Computed values

r2SCAN+rVV10 predicts that Pb substituting for In in a sheet of InGaSe2 (1 in 9) has a max. atomic spin moment ms of 0.163 μ_B.
DFT (r2SCAN) gives Ir2RuFe6Ni3 [Cmmm] a max. atomic spin moment ms of 3.105 μ_B.
r2SCAN+rVV10 predicts that vanadium oxymonochloride [Pmmn, orthorhombic] has a max. atomic spin moment ms of 1.868 μ_B. Experiment gives VOCl (Pmmn) an ordered moment of 1.3 μB (for V, 2 K, neutron powder diffraction).
revPBE predicts that cobaltous chloride [I-42d, tetragonal] has a max. atomic spin moment ms of 2.278 μ_B. Measurements on CoCl2 (rhombohedral, R-3m) find an ordered moment of 3.1 μB (for Co, neutron diffraction).
DFT (PBEsol) predicts that the (111) surface of Co3Cu [Pm-3m, cubic] (8.2 Å thick film) has a max. atomic spin moment ms of 1.792 μ_B.
r2SCAN+rVV10 gives the V(Hg)⁰ defect in HgZnSiSe4 [I-4, tetragonal] (35 atoms per supercell) a max. atomic spin moment ms of 0.145 μ_B.
MS2 predicts that KNaVF6 [F-43m, cubic] has a max. atomic spin moment ms of 0.991 μ_B.
DFT (PBE) predicts that a neutral O interstitial in NiO [R-3m] (28-atom cell) has a max. atomic spin moment ms of 1.318 μ_B.
DFT-LDA predicts that a two-dimensional crystal of ScVTe10 [Amm2, orthorhombic] (2-layer-thick film) has a max. atomic spin moment ms of 0.813 μ_B.
hybrid DFT (HSE06) predicts that BaEuTi2O6 [I-42m, tetragonal] has a max. atomic spin moment ms of 6.736 μ_B.
PBE0 gives the W(Ta) defect in Al2TaNbO8 [Pnc2, orthorhombic] (1 in every 4 substituted) (remark: doubtful: differences from other cells or methods may come from unequal k-meshes, smearings or other settings) a max. atomic spin moment ms of 0.429 μ_B.
DFT (r2SCAN) predicts that the V(Li)⁰ defect (2-fold site) in alpha-trilithium nitride (32 atoms per supercell) has a max. atomic spin moment ms of 0.346 μ_B.